MnSi in P213, on the lattice of RhSi by LDA => mean density of states in a window of roughly ±0.2 eV centred on E$_{F}$ 1.020 states/eV per atom, spin polarization around the Fermi energy -7.34 %, maximum spin magnetic moment on a single atom 1.335 Bohr magnetons; vs experiment: unstrained MnSi (cubic B20, P213): ordered moment = 0.4 μB (for Mn, 0 K)
A15 PbNb$_{3}$ by RPBE => mean density of states in a window of roughly ±0.2 eV centred on E$_{F}$ 1.388 states/eV per atom
SnTiSe$_{2}$S$_{2}$, sheet, with the lattice vectors of ZrSnSe$_{2}$S$_{2}$ by PBE => mean density of states in a window of roughly ±0.2 eV centred on E$_{F}$ 0.155 states/eV per atom
Zr5C2N3 in R-3m by PBEsol (remark: doubtful) => mean density of states in a window of roughly ±0.2 eV centred on E$_{F}$ 0.250 states/eV per atom
VMoS$_{4}$, sheet, with the lattice vectors of HfVS$_{4}$ by r2SCAN => mean density of states in a window of roughly ±0.2 eV centred on E$_{F}$ 0.514 states/eV per atom, spin polarization around the Fermi energy 93.16 %, maximum spin magnetic moment on a single atom 1.399 Bohr magnetons
BaHfSbBi in No. 160 by WC => mean density of states in a window of roughly ±0.2 eV centred on E$_{F}$ 0.245 states/eV per atom, average Fermi velocity 5.619 10⁵ m/s
MnCrCl$_{6}$ in No. 146 by PBE => mean density of states in a window of roughly ±0.2 eV centred on E$_{F}$ 0.670 states/eV per atom, spin polarization around the Fermi energy 100 %, maximum spin magnetic moment on a single atom 3.877 Bohr magnetons
AuNiPdSn in P3m1, -2.4% biaxial strain in the (11-20) plane by r2SCAN => mean density of states in a window of roughly ±0.2 eV centred on E$_{F}$ 0.470 states/eV per atom, average Fermi velocity 5.120 10⁵ m/s